| formula | space group | system | functional | remark | result | experiment |
|---|---|---|---|---|---|---|
| BAlSb$_2$ | P3m1 | - | PET-OMAD-S (machine-learned potential) | - | cell volume per atom 23 Å³/atom | - |
| Ba$_2$ZrTiO$_6$ | Fm-3m | - | SevenNet-l3i5+D3(BJ) (machine-learned potential) | - | cell volume per atom 14 Å³/atom | - |
| PbPS3 | - | sheet, +1% biaxial strain in its plane | DFT (PBE) | - | electron affinity (EA) 4.2 eV | - |
| ReSbBr | P-6m2 | - | DFT (r2SCAN) | doubtful: it includes the strain energy of another functional's geometry | E$_f$ 0.5 eV/atom | - |
| Sn4S5Se3 | P3m1 | -1.5% biaxial strain in the (0001) plane | PBE+D3(BJ) | - | ΔE vs. the undeformed cell 4.834 meV/atom; avg. in-plane stress (+ = tension) -2.188 GPa | - |
| CdSnMgO$_3$ | Pmm2 | - | DFT (r2SCAN) | - | calculated direct gap E$_g$,dir 1.144 eV | - |
| InGa$_4$As$_5$ | Imm2 | - | DFT (PBE) | - | longest In bond length in the first coordination shell 2.661 Å | - |
| LaHfNO$_2$ | Pmma | constrained to the LaTiNO$_2$ lattice | MS2 | - | calculated E$_g$ 1.4 eV | unstrained LaHfNO2 (Pnma): band gap 3.35 eV |
| CuInS2 | P63/mmc | - | DFT (PBEsol) | - | cell volume per atom 22 Å³/atom | CuInS2 (I-42d): volume 21.22 Å³/atom (diffraction) |
| BaGeO$_3$ | P6$_3$/mmc | - | DFT (PBE) | - | cell volume per atom 15 Å³/atom | - |
| Au$_3$AgCuIn | P-6m2 | under 2.5 GPa | DFT (PBEsol) | - | a 4.543 Å; c lattice constant 5.553 Å; density ρ 14.68 g/cm3; ⟨d$_{NN}$⟩ 2.646 Å; Au-site bond distance averaged over the first neighbor shell 2.915 Å | - |
| Al4TeSeS2 | P3m1 | - | MACE-MPA-0+D3(BJ) (machine-learned potential) | - | E$_f$ -0.6 eV/atom | - |
| NiPd | P-6m2 | - | DFT (PBEsol) | - | cell volume per atom 13 Å³/atom | - |
| RbYOTe | Pmm2 | -2.25% biaxial strain parallel to (001), zero out-of-plane strain | hybrid DFT (HSE06) | - | calculated E$_g$ 0.9 eV | - |
| CsRbPb2I6 | P4/mmm | - | DFT (PBEsol) | - | a 6.255 Å; c lattice constant 12.51 Å; density ρ 4.730 g/cm3; ⟨d$_{NN}$⟩ 3.383 Å; minimum distance from Rb to its nearest neighbors 4.397 Å; longest Rb bond length in the first coordination shell 4.423 Å | - |
| HfZrBr4Cl4 | P2 | - | PBE+D3(BJ) | - | cell volume per atom 30 Å³/atom | - |
| InGa$_2$BP$_4$ | P3m1 | ordered P3m1 structure with 30% unlike-atom pairs | PET-MAD-S 1.6 (machine-learned potential) | - | E$_f$ -0.2 eV/atom | - |
| SnGe2SeTe2 | P3m1 | +3.6% shear strain between [0001] and [1-100] | HSE06@PBE | - | calculated E$_g$ 0.4 eV | - |
| In | Pm-3m | - | optB88-vdW | - | cell volume per atom 30 Å³/atom | In (I4/mmm): volume 26.02 Å³/atom (diffraction) |
| NbRh | Pmma | uniaxial strain ∥ [010]: +1% | DFT (r2SCAN) | - | density of states within about 0.2 eV of the Fermi energy 0.976 states/eV per atom; ⟨v$_F$⟩ 4.093 10⁵ m/s; ΔE vs. the undeformed cell 1.516 meV/atom; applied uniaxial stress (σ > 0 for tension) 2.864 GPa | - |
| NiZnSn$_2$ | P-3m1 | -3% biaxial strain parallel to (0001), zero out-of-plane strain | DFT (PBE) | - | lowest q = 0 optical phonon frequency ν$_{opt}$ (minus sign if imaginary) 130.8 1/cm | - |
| CrMoN$_2$ | R-3m | - | MACE-MPA-0 (machine-learned potential) | not the ground state; doubtful: it relaxed to a cell whose proportions differ from the given one's by over 8% | cell volume per atom 10 Å³/atom | - |
| KMgBi | P4/nmm | - | RPBE | - | G$_H$ 11.48 GPa; Hill Young's modulus E$_H$ 28.16 GPa; elastic tensor component C$_{11}$ 42.14 GPa; elastic tensor component C$_{12}$ 5.76 GPa; elastic tensor component C$_{13}$ 9.31 GPa | - |
| Pb$_2$TiBiO$_6$ | Fm-3m | under 4 GPa | LAK | - | cell volume per atom 14 Å³/atom | - |